CaGa3Si (I4mm) by DFT (PBE) → lattice constant a 4.530 Å, lattice constant c 10.10 Å, density 4.444 g/cm³, mean distance to the nearest neighbour 2.690 Å, shortest distance between two atoms 2.455 Å
SrBiO2Cl (Cmcm) by r2SCAN meta-GGA → volume 20.0 Å³ per atom
orthorhombic GeS (Pnma) by DFT-LDA (remark: doubtful) → hole mass (harmonic mean over directions) 0.475 m_e [measured: hole mass 1.59 m_e (orthorhombic layered, along b, 77 K, ARPES)]
beta-MnB(0 0 1), 8.1-Å-thick slab by r2SCAN meta-GGA (remark: doubtful) → work function 4.63 eV
ordered Ta1.5Nb1.5CN2 (Cm), neutral C vacancy defect (next to 2 Nb and 4 Ta), 36-atom cell, μ_i = μ_i(pure element) by DFT (PBEsol) → defect formation energy 1.38 eV
wurtzite GaN, C incorporated on the N sublattice, 1 out of 18 by DFT (PBE) → substitution energy 3.37 eV
ordered AlTa0.5Nb0.5N2O (P1), Si incorporated on the N sublattice (site 3 of 4), 1 out of 12 by SCAN (remark: doubtful: it includes the strain energy of another functional's geometry) → substitution energy 5.46 eV
KNb4O5F (P4/mmm) by r2SCAN meta-GGA → density of states within about 0.4 eV of the Fermi level 0.194 states/eV per atom
B2NP(11-20) (R3m), 5.8-Å-thick slab by DFT-LDA → electron affinity 4.46 eV
Pb3Sn2S5 (C2/m), (010) surface, 11.7 Å film by r2SCAN meta-GGA → mean distance to the nearest neighbour 2.627 Å, distance between the film's outermost nuclei 9.145 Å, shortest distance between two atoms 2.541 Å
2H-MoTe2, nanosheet, thickness 1 layer by rev-vdW-DF2 → ionization potential 5.13 eV [measured: MoTe2 (P63/mmc): ionisation energy 4.9 eV ((0001) face, photoemission)]
FeAl (Pm-3m), (110) surface, 6.2 Å film by DFT-LDA → density of states within about 0.2 eV of the Fermi level 1.298 states/eV per atom, spin polarisation near the Fermi level -61.51 %, largest spin moment on one atom 1.481 μB
alpha-GeSe (Pnma), sheet, 1 layer by rev-vdW-DF2 → ionization potential 4.67 eV [measured: GeSe (orthorhombic (GeS-type, Pnma)): ionisation energy 5.47 eV (photoemission)]
MgGeN2 (R3m) by r2SCAN meta-GGA → theoretical widest gap near the Fermi level 0.615 eV, theoretical gap between filled and empty levels 0.615 eV [measured: MgGeN2 (Pna21): band gap 4.28 eV (film, optical transmittance)]
SiGe5C6 (P31m) by PET-OMat-S (machine-learned potential) → longitudinal speed of sound in a polycrystal 8.210 km/s, transverse speed of sound in a polycrystal 5.227 km/s, elastic Debye temperature 749.4 K
HfSnS2SeTe, nanosheet by DFT (PBE) (remark: doubtful) → work function 5.23 eV
AgCu2Sn(0 1 0) (P2_1/m), 8.7-Å-thick slab by DFT-LDA → mean distance to the nearest neighbour 2.584 Å, distance between the film's outermost nuclei 6.853 Å, shortest distance between two atoms 2.503 Å
rocksalt ZnO(0 0 1) (Fm-3m), 10.7-Å-thick slab by MS2 → ionization potential 5.15 eV [measured: ZnO (P63mc): ionisation energy 7.82 eV (photothreshold)]
SnCu, (10-10) film, about 11 Å thick, with Ti for the outermost Sn by r2SCAN+rVV10 (remark: doubtful) → density of states within about 0.2 eV of the Fermi level 0.392 states/eV per atom
CoICl, nanosheet by DFT (PBE) → work function 4.96 eV
Hg2AsI (R3m), nanosheet, 3-layer slab by r2SCAN+D4 → density of states within about 0.2 eV of the Fermi level 0.073 states/eV per atom
PtNiSe2 (R3m), nanosheet, 2-layer slab by PBE+D3(BJ) (remark: doubtful) → work function 5.03 eV
NiAs-type FeTe(11-20), 4.0-Å-thick slab by DFT (PBEsol) → surface energy 0.65 J/m²
calcite-type InBO3, N incorporated on the O sublattice, 16.7% N doping by SCAN → net spin moment of the cell 1 μB, largest spin moment on one atom 0.616 μB
FeNiS4(1 1 0) (P2/m), 8.1-Å-thick slab by optB88-vdW (remark: doubtful: it includes the strain energy of another functional's geometry) → surface energy 0.62 J/m²
Cd3CoS4 (Amm2) by optB88-vdW → net moment 0.38 μB per atom
InAlN2 (Pna21), (100) surface, 11.5 Å film by PBE+D3(BJ) → ionization potential 5.11 eV
cubic Ag2O (Pn-3m), (111) surface, 10.9 Å film by r2SCAN meta-GGA → electron affinity 4.43 eV
ordered ZnSe0.5Te0.5 (P3m1), Al incorporated on the Zn sublattice (next to 1 Se and 3 Te), 5.56% Al doping by r2SCAN meta-GGA → theoretical widest gap near the Fermi level 1.097 eV, theoretical gap between filled and empty levels 0.000 eV [measured: undoped ZnSe0.5Te0.5 (alloy, F-43m): band gap 2.3 eV]
ordered Ga0.5Al1.5O3 (Cm), neutral Al vacancy defect (site 2 of 3), 30-atom cell, μ_i = μ_i(pure element) by SevenNet-l3i5 (machine-learned potential) → defect formation energy 11.94 eV
HfPt3Se4Te4 (P3m1), sheet, 1 layer by rev-vdW-DF2 (remark: doubtful) → electron affinity 5.17 eV
ordered PbS0.5Se0.5(11-20) (R-3m), 8.6-Å-thick slab by PET-OMat-S (machine-learned potential) → surface energy 0.24 J/m²